First-principles data

SrHf4Se8 in R-3m
functional: r2SCAN+rVV10
volume per atom: 27.2 A^3/atom

C19H14O2S3 in P-1
functional: r2SCAN+rVV10
volume per atom: 10.7 A^3/atom

tetragonal Sr₂Pt₄InAs₃ in No. 115
functional: r²SCAN
volume per atom: 20.7 A^3/atom

monoclinic La₂CuAu₂ in No. 12
functional: r²SCAN
volume per atom: 24.7 A^3/atom

Bi6ZrO8(PO4)2 in C2
functional: r²SCAN
volume per atom: 14.3 A^3/atom

monoclinic Au₈Sn₂Bi in No. 12
functional: r²SCAN
volume per atom: 20.9 A^3/atom

orthorhombic CuSn in No. 63
functional: r²SCAN
volume per atom: 18.2 A^3/atom
measured: CuSn (P63/mmc): volume = 19.33 Å³/atom (diffraction)

monoclinic Cs₂YScTe₄ in No. 10
functional: r2SCAN+rVV10
volume per atom: 37.2 A^3/atom

cubic PdCuAuIn in No. 216
functional: r²SCAN
volume per atom: 16.1 A^3/atom

MnRh5S8 in F-43m
functional: r²SCAN
volume per atom: 17.5 A^3/atom

hexagonal ScNi₂Al₃ in No. 191
functional: r²SCAN
volume per atom: 14.8 A^3/atom

monoclinic CsInNbCl₆ in No. 15
functional: r2SCAN+rVV10
volume per atom: 31.8 A^3/atom